Calculated properties

## CaMgZn2Al (space group I-4m2), +1.5% biaxial strain in the (001) plane, other dimensions held
SOGGA results
DOS near EF (about ±0.2 eV): 0.490 states/eV per atom
strain-induced change in total energy: 3.012 meV per atom
average of the two in-plane principal stresses (tension taken as positive): 1.708 GPa

## ZrCu2Na2Te4 (space group C2/m)
SevenNet-0 (machine-learned potential) results
E_form: -0.7 eV atom⁻¹

## In2La3Si (space group P-3m1)
DFT-PBEsol results
K0: 58 GPa

## HfZnN2 (space group I41/amd)
DFT-PBEsol results
vt (polycrystal): 3.122 km/s
Debye temperature from elastic wave velocities: 462.9 K

## Cs3Li2Cl5 (space group Imm2)
AM05 results
E_form: -2.0 eV atom⁻¹

## CuHg4 (space group I4/mmm)
DFT (LDA) results
DOS near EF (about ±0.2 eV): 0.348 states/eV per atom

## InLaSe2 (space group P21/m)
PET-OMAD-S (machine-learned potential) results
E_form: -1.3 eV atom⁻¹

## In7P6Sb (space group R3m)
hybrid DFT (HSE06) results
E_form: -0.3 eV atom⁻¹

## M-Ta3LiO8
DFT-PBEsol results
volume per atom: 11 A^3/atom
experiment: volume 11.41 Å³/atom (diffraction)

## CaClI (space group P3m1)
r2SCANh results
calculated minimum direct band gap: 5.337 eV

## Rh4TiHf3P4 (space group P-43m), with the lattice vectors of Hf3TiRh4As4
DFT-PBEsol results
remark: without LO-TO splitting
top zone-centre optical mode: 282 1/cm

## Al3Ga2O8 (space group C2/m), +2% biaxial strain parallel to (010)
DFT (r2SCAN) results
DOS near EF (about ±0.4 eV): 0.411 states/eV per atom
strain-induced change in total energy: 8.945 meV per atom
average of the two in-plane principal stresses (tension taken as positive): 7.077 GPa